* cubic FrVN2 (Fd-3m), Ta_V, 1 in 8: HSE06 calculated largest E_g near the Fermi energy 1.393 eV, calculated highest occupied to lowest unoccupied eigenvalue gap 1.393 eV
* MgCd2Zn4O7 (Cm), neutral Zn-on-Cd antisite (site 1 of 2), 42-atom cell: HSE06 calculated largest E_g near the Fermi energy 2.284 eV, calculated highest occupied to lowest unoccupied eigenvalue gap 2.284 eV
* rhombohedral barium titanium oxide: LDA calculated largest E_g near the Fermi energy 2.537 eV, calculated highest occupied to lowest unoccupied eigenvalue gap 2.537 eV [measured: BaTiO3 (P4mm): band gap = 3.4 eV]
* rhombohedral indium gallium zinc oxide (R3m): RS-DDH calculated largest E_g near the Fermi energy 3.672 eV, calculated highest occupied to lowest unoccupied eigenvalue gap 3.672 eV [measured: InGaZnO4 (phase not stated): band gap = 3.4 eV]
* NiSeO4 (Cmcm), S substituting for Se, 1 in 6: r²SCAN calculated largest E_g near the Fermi energy 2.021 eV, calculated highest occupied to lowest unoccupied eigenvalue gap 2.021 eV
* CaAl2Se4 (Cccm), Si substituting for Al, 1 in 12: MS0 calculated largest E_g near the Fermi energy 2.432 eV, calculated highest occupied to lowest unoccupied eigenvalue gap 0.000 eV
* triclinic In3Ga4Sb7 (P1): HSE06 calculated largest E_g near the Fermi energy 0.512 eV, calculated highest occupied to lowest unoccupied eigenvalue gap 0.512 eV
* tetragonal Sr8AuAs5 (I-4), La_Sr (site 2 of 2), 1 in 16: r²SCAN calculated largest E_g near the Fermi energy 0.792 eV, calculated highest occupied to lowest unoccupied eigenvalue gap 0.096 eV
* rhombohedral KInO2 (R-3m), K_i^{×}, 28-atom cell: HSE06 calculated largest E_g near the Fermi energy 3.577 eV, calculated highest occupied to lowest unoccupied eigenvalue gap 0.000 eV
* monoclinic Al3N2P (Cm): revPBE0 calculated largest E_g near the Fermi energy 1.714 eV, calculated highest occupied to lowest unoccupied eigenvalue gap 1.714 eV
* rhombohedral YLuSc2O6 (R3), Sc_Lu^{×}, 40-atom cell: DD-RSH-CAM calculated largest E_g near the Fermi energy 7.665 eV, calculated highest occupied to lowest unoccupied eigenvalue gap 7.665 eV
* wurtz-stannite Ag2CdSiS4: PBEsol+D3(BJ) calculated largest E_g near the Fermi energy 0.948 eV, calculated highest occupied to lowest unoccupied eigenvalue gap 0.948 eV [measured: band gap = 2.56 eV (powder, diffuse reflectance)]
* tetragonal actinium oxybromide (P4/nmm): mTASK calculated largest E_g near the Fermi energy 6.245 eV, calculated highest occupied to lowest unoccupied eigenvalue gap 6.245 eV
* SnPt3S2Se6, neutral Se vacancy (site 2 of 6) in a sheet, 36-atom cell: HSEsol+SOC calculated largest E_g near the Fermi energy 1.078 eV, calculated highest occupied to lowest unoccupied eigenvalue gap 1.078 eV
* chalcopyrite CuBSe2 (I-42d): DD-RSH-CAM calculated largest E_g near the Fermi energy 2.636 eV, calculated highest occupied to lowest unoccupied eigenvalue gap 2.636 eV
* SnGeS2Se2 (P3m1), neutral Se-on-S antisite (next to 3 Ge), 24-atom cell: TASK calculated largest E_g near the Fermi energy 0.751 eV, calculated highest occupied to lowest unoccupied eigenvalue gap 0.751 eV
* InSnSe3, neutral Sn-on-Se antisite in a sheet, 30-atom cell: HISS calculated largest E_g near the Fermi energy 1.461 eV, calculated highest occupied to lowest unoccupied eigenvalue gap 1.461 eV
* monoclinic Zn3Mo2O9 (P21/m): SCAN0 calculated largest E_g near the Fermi energy 5.442 eV, calculated highest occupied to lowest unoccupied eigenvalue gap 5.442 eV
* rhombohedral BFO, P_Fe, 1 in 6: GGA-PBEsol (remark: doubtful: the moment doesn't fit the electron count, so bands are partly filled on this k-mesh) calculated largest E_g near the Fermi energy 0.303 eV, calculated highest occupied to lowest unoccupied eigenvalue gap 0.000 eV
* monoclinic ordered BeSiP0.5As1.5 (C2), Ge_As (site 2 of 2), 1 in 24: HSE06 calculated largest E_g near the Fermi energy 1.257 eV, calculated highest occupied to lowest unoccupied eigenvalue gap 0.000 eV
* BaV2P4O14 (P-1), Sn substituting for V, 1 in 4: HSE12s (remark: doubtful) calculated largest E_g near the Fermi energy 3.810 eV
* LaBi2AlO6 (R3), neutral La-on-Bi antisite (site 1 of 2), 30-atom cell: MGGAC calculated largest E_g near the Fermi energy 3.099 eV, calculated highest occupied to lowest unoccupied eigenvalue gap 3.099 eV
* trigonal InSiTe3 (P-31m): LDA calculated largest E_g near the Fermi energy 0.287 eV, calculated highest occupied to lowest unoccupied eigenvalue gap 0.287 eV
* delafossite silver indium oxide, Te_Ag, 25% Te: HSE06 (remark: doubtful: the cells may be in different spin or electronic states, so their differences needn't come from the stated change) calculated largest E_g near the Fermi energy 0.911 eV, calculated highest occupied to lowest unoccupied eigenvalue gap 0.000 eV [measured: undoped AgInO2 (α, delafossite, R-3m): band gap = 1.92 eV]